At the LAK level, a neutral Al vacancy (site 8 of 8) in Al8P3As5 [R3m] (48-atom cell, from the pure elements) (remark: doubtful: it includes the strain energy of another functional's geometry) shows a formation energy of 4.49 eV. According to r2SCAN+rVV10, a neutral In self-interstitial in In5P2As3 [Imm2, no. 44] (30-atom cell, from the pure elements) (remark: doubtful: it includes the strain energy of another functional's geometry) has a formation energy of 2.67 eV. At the DFT (PBEsol) level, the (010) facet of Ge4SSeTe2 [Cm, no. 8] (6.0 Å film) shows an average nearest-neighbor distance ⟨dNN⟩ of 2.523 angstrom, a film thickness t from the outermost nuclear positions of 4.127 angstrom and a minimum interatomic distance of 2.217 angstrom. At the DFT (PBE) level, the (001) surface of SrRuO3 [Pnma] (5.6 Å film) shows a γ_surf of 0.96 J m⁻². According to HSE06@PBE, the (100) surface of Ga2AlAs2Sb [Imm2] (8.4 Å film) has an electron affinity (EA) of 3.81 eV. At the DFT (PBEsol) level, Si3Ge [P-4m2] shows an average volume per atom of 20.6 A^3/atom. At the DFT (PBEsol) level, the (11-20) surface of Ga2NP [R3m] (3.5 Å film) shows an average nearest-neighbor distance ⟨dNN⟩ of 1.959 angstrom, a film thickness t from the outermost nuclear positions of 2.660 angstrom and a minimum interatomic distance of 1.844 angstrom. According to SevenNet-0+D3(BJ) (machine-learned potential), CdZn4MgO6 [C2, no. 5] has a heat of formation of -1.60 eV atom⁻¹. At the PET-MAD-S 1.6+D3(BJ) (machine-learned potential) level, rutile TiO2 [P42/mnm, no. 136] shows an average volume per atom of 10.3 A^3/atom. In the lab, it shows a volume of 10.38 Å³/atom (diffraction). According to DFT (r2SCAN), an As substitutional on Ge (site 1 of 2) in Ge2Sn3 [C2/m, no. 12] (1 in 12) has an average DOS within approximately ±0.4 eV of the Fermi level of 0.181 states/eV per atom. According to DFT (PBE), the (100) facet of GeSiN2O [P21, no. 4] (9.7 Å film) has a calculated minimum vertical band gap of 2.890 eV. According to DFT (PBE), HgCd5S3Se3 [Pm, no. 6] has a hole effective mass (harmonic mean over directions) of 0.127 m0. According to DFT (PBE), an Al substitutional on Si in SnZr2SiO8 [I-4m2, no. 119] (1 in 4) has a calculated largest spacing between adjacent energy levels near the Fermi level of 3.242 eV and a calculated HOMO-LUMO gap of 0.000 eV. According to DFT (PBE), chalcopyrite CdGeP2 [I-42d] has an average electron effective mass of 0.06 m0. According to DFT (PBEsol), rhombohedral GeTe (under -1.6% of biaxial strain in the (0001) plane) has a lattice parameter along the a axis of 4.096 angstrom and a lattice parameter c of 10.57 angstrom. When unstrained GeTe (rhombohedrally distorted NaCl type, R3m) is measured, a = 4.19, c = 10.6 Å. According to DFT (LDA), a two-dimensional (2D) nanosheet of 4H-GaSe (2 layers) has an ionization potential (IP) of 5.70 eV. Experiment gives GaSe (phase not stated) an ionisation energy of 5.4 eV. At the DFT (LDA) level, the (100) facet of rutile SnO2 (7.2 Å film) shows a calculated minimum vertical band gap of 1.581 eV. When bulk SnO2 (P42/mnm) is measured, the band gap is 3.6 eV (300 K, optical). According to DFT (r2SCAN), a two-dimensional (2D) nanosheet of Cr4O4Br3Cl (remark: doubtful) has an electron affinity (EA) of 4.58 eV. At the DFT (PBE) level, the (001) facet of Fe2N [Pbcn, no. 60] (4.7 Å film) shows a calculated band gap of 0.00 eV. At the DFT (PBE) level, a neutral vacant S site (site 3 of 7) in W4SeS7 [Cm, no. 8] (24-atom cell, from the pure elements) (remark: doubtful: it includes the strain energy of another functional's geometry) shows a formation energy of 2.96 eV. At the DFT (PBE) level, the (11-20) facet of Tl3Cl2I [P-6m2, no. 187] (6.9 Å film) shows an ionization potential (IP) of 5.41 eV. According to r2SCAN+D3(BJ), Al3InN4 [Pm-3m] has an average volume per atom of 9.5 A^3/atom. According to DFT (PBE), a neutral vacant Si site (site 2 of 2) in GeSi5N8 [I-4, no. 82] (28-atom cell) has an average nearest-neighbor outward relaxation at the defect site of 0.196 angstrom and a largest displacement of a host atom of 0.233 angstrom. According to LAK, the (10-10) facet of B4 MgS (7.0 Å film) has a calculated minimum vertical band gap of 4.064 eV.